First-principles data

## hexagonal WCu in P63/mmc, fixed NbCu cell
DFT-LDA results
near-Fermi-level density of states (DOS, window half-width ≈ 0.2 eV): 1.332 states/eV per atom
average Fermi velocity: 2.519 10⁵ m/s

## tetragonal Pt3Au in P4/mmm
DFT-LDA results
calculated energy band gap: 0.00 eV

## rock-salt HfN, shear strain of +5.4% between the [001] and [110] directions
HSE06 hybrid DFT results
near-Fermi-level density of states (DOS, window half-width ≈ 0.2 eV): 0.250 states/eV per atom
average Fermi velocity: 12.64 10⁵ m/s
strain energy Es: 13.01 meV/atom
τ_shear: 7.233 GPa

## Au6In in P4/mmm
SOGGA results
formation energy: 0.03 eV per atom

## rhombohedral AgAlSe2 in R-3m
GW (G₀W₀@HSE06) results
calculated energy band gap: 2.30 eV
experiment: AgAlSe2 (I-42d): band gap = 2.5 eV

## chalcopyrite MgSnAs2 in I-42d
HSE06 hybrid DFT results
calculated energy band gap: 1.24 eV

## triclinic La2YTl3S3TeSe2 in P1
DFT (PBEsol) results
mean high-frequency relative permittivity: 8.243
static refractive index n(0) averaged over directions: 2.871

## cubic TlZnF3 in Pm-3m
DFT-LDA results
G_Hill: 37.48 GPa
VRH-averaged elastic modulus E: 99.81 GPa
C11: 153.3 GPa
C12: 71.61 GPa
C44: 35.38 GPa

## monoclinic Ti2Ni3 in C2/m
AM05 results
remark: doubtful: it includes the strain energy of another functional's geometry
formation energy: -0.38 eV per atom

## orthorhombic TaMo2 in Cmcm
PET-OMAD-S (machine-learned potential) results
formation energy: -0.15 eV per atom

## CaMgAu2Si in I-4m2, on the lattice of CaMgAu2Al
r2SCAN+SOC results
calculated energy band gap: 0.00 eV

## SrNiMn2 in R3m
DFT (PBEsol) results
remark: not the ground state
C12: 44.53 GPa
C13: 21.58 GPa
C33: 95.45 GPa
C44: 16.49 GPa
largest on-site spin moment: 2.912 μB
Poisson's ratio (Voigt–Reuss–Hill average): 0.289

## Zn2CdHgS3Se in Amm2, +2.25% biaxial strain in the (100) plane, other dimensions held
HSE06 hybrid DFT results
lowest Γ-point phonon frequency excluding acoustic modes (imaginary reported as negative): 33.44 cm⁻¹

## trigonal Sn3TeS3Se2 in P3m1
r2SCAN+D3(BJ) results
formation energy: -0.43 eV per atom

## monoclinic Hf2TiTe3H6 in Cm
HSE06 hybrid DFT results
calculated energy band gap: 0.42 eV

## ZnCdSn3O8 in Cm
DFT (PBEsol) results
G_Hill: 27.27 GPa
VRH-averaged elastic modulus E: 76.20 GPa
highest phonon frequency at q = 0 for the cell used in the calculation: 648.0 cm⁻¹
Poisson's ratio (Voigt–Reuss–Hill average): 0.397
longitudinal wave velocity of the polycrystalline aggregate: 4.963 km s⁻¹
shear sound speed (polycrystalline): 2.050 km s⁻¹